Calculated properties

- Mo1 Se4 Sn1 in C2/m: rVV10 volume 24.6 Å³/atom
- Cu1 Ga3 Nd1 in I4mm: LDA+U volume 17.4 Å³/atom [expt.: volume 18.39 Å³/atom (293 K, diffraction)]